Crystal, Space group, System, Functional, Theoretical band gap [eV], measured
Ga2AlN3, P3m1, at 3 GPa, GGA-PBEsol, 2.4, "Ga2AlN3 (alloy, P63mc): band gap = 4.09 eV (film, photoluminescence peak)"
GeO4Ti, "Cmmm, #65", at the lattice parameters of GeSiO4, HSEsol, 3.1, -
BCCo2Fe2, "Pm, #6", +3% [100] uniaxial strain, GGA-PBEsol, 0.0, -
KYNb2O6, P4/mmm, -, GGA-PBE, 0.0, -
Ni4AgCuSn2, R-3m, +2.4% uniaxial strain along [1-100], GGA-PBE, 0.0, -
Hf2KLaO6, "P4/mmm, #123", under 6 GPa pressure, GW (G₀W₀@PBE), 5.1, -
cubic perovskite PbSnO3, Pm-3m, -, HSE03, 3.0, "PbSnO3 (Fd-3m): band gap = 2.8 eV (powder, UV-vis diffuse reflectance)"
ordered In0.5Ga0.5S, "P3m1, #156", at the lattice parameters of InGaSe2, HSE06@PBE, 1.2, -
ordered AlSe0.25S0.75, "P3m1, #156", at the lattice parameters of Ga4SeS3, PBE0@PBE, 2.5, -
Pt2AgZn, Pmmm, +2% biaxial strain in the (100) plane, optB88-vdW, 0.0, -
vacancy-ordered double perovskite rubidium hexabromostannate(IV), -, (110)-plane biaxial strain: +1%, HSE06@PBE, 2.3, -
InGaSeTe, -, sheet, GGA-PBEsol, 0.4, -